Simulation summary

We ran SevenNet-l3i5+D3(BJ) (machine-learned potential) on Na2SbNbO6 [#148] and found that its ΔEf is -2.1 eV per atom.
We ran r²SCAN on indium(III) oxide (In2O3) [#160] and found that its lowest ω_opt(Γ) (< 0 if imaginary) is 93.84 cm⁻¹.
When Ge4SSe2Te [Pm] (+4.5% uniaxial strain along [001]) is calculated with rev-vdW-DF2, the lattice parameter a is 4.366 angstrom, the unit-cell parameter b is 3.942 angstrom, the length of lattice vector c is 11.57 angstrom, the density ρ is 5.074 g/cm³, the mean nearest-neighbour (NN) spacing is 2.562 angstrom and the shortest bond length from S to its first coordination sphere is 2.411 angstrom.
We ran GW (G0W0@PBEsol) on ordered Ba0.5Sr0.5HfO3 [#160] (lattice fixed to that of BaSrTi2O6) and found that its calculated band gap is 5.5 eV.
We ran HSE06@PBE on a sheet of tin monoxide (SnO) (-1.5% uniaxial strain along the shortest lattice vector) and found that its calculated lowest direct band-gap energy E_dir is 4.163 eV.
We ran PBEsol on CoFe3 [P4/mmm] (+1.5% biaxial strain in the (001) plane, other dimensions held) and found that its density of states within about 0.2 eV of the Fermi energy is 0.597 states/eV per atom, its average band velocity magnitude at EF is 3.463 10⁵ m/s, its spin polarisation near the Fermi level is -12.03 %, its highest spin moment of any atom is 2.571 μB and its mean in-plane stress σ∥ (positive = tensile) is 6.326 GPa.
When alpha-cobalt(II) sulfate (external pressure of 4.5 GPa) is calculated with PBE, the atomic volume is 11 Å3/atom. Measurements on CoSO4 (Pnma) at ambient pressure find a volume of 11.45 Å³/atom (diffraction).
When rhodium metal (Rh) is calculated with PET-OMAD-S (machine-learned potential), the longitudinal acoustic velocity (polycrystalline average) is 6.355 km s⁻¹, the polycrystalline shear wave velocity is 3.745 km s⁻¹ and the elastic Debye temperature θD is 519.2 K. Measurements on Rh (Fm-3m) find a longitudinal speed of sound of 6 km/s (polycrystal), a transverse speed of sound of 3.64 km/s and a Debye temperature of 480 K (low-temperature value).